Calculated properties

Formula & Space group & System & lab value & Theory & Computed widest gap near the Fermi level [eV] & Computed gap between filled and empty levels [eV] \\
\hline
O$_{6}$Si$_{2}$W & #15 & molybdenum dopant on a tungsten site, 1/4 substitution & - & PBEsol+U & 1.429 & 0.118 \\
spinel CuInS$_{4}$Sn & #74 & tellurium dopant on a sulfur site (next to 1 Cu, 2 In and 1 Sn), 1/16 substitution & undoped CuInS4Sn (alloy, Fd-3m): band gap 1.52 eV (UV-vis-NIR spectroscopy) & GW (G0W0 from r2SCAN) & 0.738 & 0.738 \\
Br$_{2}$ClZr & #38 & neutral chlorine-site vacancy, 32-atom supercell & - & HSE06+D3(BJ) & 0.229 & 0.000 \\
CsHgAlF6 & P312 & - & - & revM06 & 7.543 & 7.543 \\
Ruddlesden–Popper O$_{7}$Sr$_{3}$Ti$_{2}$ & - & bismuth dopant on a titanium site, 1/8 substitution & undoped O7Sr3Ti2 (layered perovskite, I4/mmm): band gap 3.2 eV & DFT (PBEsol) & 1.375 & 0.000 \\
Cd5ZnS5Te & Cm & As substituting for S (site 3 of 5), 1 in 15 & - & DFT (r2SCAN) & 0.942 & 0.000 \\
InN$_{6}$Sc$_{5}$ & #47 & arsenic dopant on a nitrogen site (site 2 of 4), 1/12 substitution & - & hybrid DFT (HSE06) & 1.162 & 1.162 \\
AlGa$_{3}$N$_{4}$ & #160 & - & Al0.25Ga0.75N (alloy, amorphous): optical gap 4.1 eV (film, from transmission cutoff near 300 nm, UV-visible transmission) & DFT (PBEsol) & 2.105 & 2.105 \\